Calculated properties

Crystal & Space group & System & Functional & Remark & Result & expt. \\
\hline
CuPt$_{4}$ & I4/m, no. 87 & - & r2SCAN+SOC & - & N(E) within ~0.2 eV of E$_{F}$ 1.073 states/eV per atom & - \\
MoSi2-type Au$_{2}$Al & - & (001) in-plane biaxial strain of -1% & WC & - & N(E) within ~0.2 eV of E$_{F}$ 0.231 states/eV per atom; mean Fermi speed 11.66 10⁵ m/s & - \\
LaPd$_{4}$Zn & Cmmm, no. 65 & -4.5% (100) biaxial strain, out-of-plane dimension fixed & TM & - & N(E) within ~0.2 eV of E$_{F}$ 0.368 states/eV per atom; strain energy 85.46 meV/atom; average of the two in-plane principal stresses (tension taken as positive) -18.83 GPa & - \\
hexagonal Ni$_{3}$In & - & under uniaxial strain of -0.8% in the [1-100] direction & HISS & doubtful: the cell isn't fully relaxed & N(E) within ~0.2 eV of E$_{F}$ 0.249 states/eV per atom; electron spin polarization in an energy window around E$_{F}$ -5.88 %; maximum atom-resolved spin moment 0.997 μ_B; strain energy -2.699 meV/atom; uniaxial normal stress (compression negative) 3.134 GPa & - \\
Co4N & Pm-3m & -3% biaxial strain in the (111) plane & TASK & - & N(E) within ~0.2 eV of E$_{F}$ 0.828 states/eV per atom; electron spin polarization in an energy window around E$_{F}$ -85.39 %; maximum atom-resolved spin moment 2.049 μ_B & Co4N (Pm-3m): ordered moment = 1.48 μB (film, for Co, 300 K, XMCD) \\
CdSnSeTe & R-3m, no. 166 & lattice parameters set to PbSnSeTe values & rVV10+U & - & N(E) within ~0.2 eV of E$_{F}$ 0.129 states/eV per atom & - \\
Hf2NbSb & P4/mmm & - & rVV10 & - & N(E) within ~0.2 eV of E$_{F}$ 0.644 states/eV per atom; mean Fermi speed 4.289 10⁵ m/s & - \\
trivanadium silicide & Pm-3m, no. 221 & - & AM05 & - & N(E) within ~0.2 eV of E$_{F}$ 1.384 states/eV per atom; mean Fermi speed 1.810 10⁵ m/s & - \\
Si5C2Ge3 & R3m & at 4 GPa & hybrid DFT (HSE06) & - & N(E) within ~0.2 eV of E$_{F}$ 0.087 states/eV per atom & - \\
L21 NbRu$_{2}$Al & - & (001) in-plane biaxial strain of +1% & DFT (PBEsol) & - & N(E) within ~0.2 eV of E$_{F}$ 0.079 states/eV per atom; strain energy 4.117 meV/atom; average of the two in-plane principal stresses (tension taken as positive) 4.572 GPa & - \\
ZrTiAs$_{2}$ & P6$_{3}$mc, no. 186 & - & optB88-vdW & - & N(E) within ~0.2 eV of E$_{F}$ 0.419 states/eV per atom & - \\
TiIr$_{5}$P & P4/mmm, no. 123 & - & LDA (VWN) & - & N(E) within ~0.2 eV of E$_{F}$ 0.521 states/eV per atom & - \\
YAuSi & P6$_{3}$mc, no. 186 & - & SCAN & doubtful & N(E) within ~0.2 eV of E$_{F}$ 0.437 states/eV per atom & - \\
Hf$_{2}$ScN & P6$_{3}$/mmc, no. 194 & - & TASK & - & N(E) within ~0.2 eV of E$_{F}$ 0.618 states/eV per atom & - \\
AlTi & Cmme, no. 67 & - & hybrid DFT (HSE06) & - & N(E) within ~0.2 eV of E$_{F}$ 0.675 states/eV per atom; mean Fermi speed 2.974 10⁵ m/s & - \\
BaLaAl$_{2}$Ge$_{2}$ & P-3m1, no. 164 & - & DFT (PBEsol) & - & N(E) within ~0.2 eV of E$_{F}$ 0.445 states/eV per atom; Hill-averaged shear modulus G$_{H}$ 45.71 GPa; Young's modulus (Voigt–Reuss–Hill average) 109.7 GPa; C$_{11}$ 136.8 GPa; C$_{12}$ 37.00 GPa; C$_{13}$ 32.84 GPa & - \\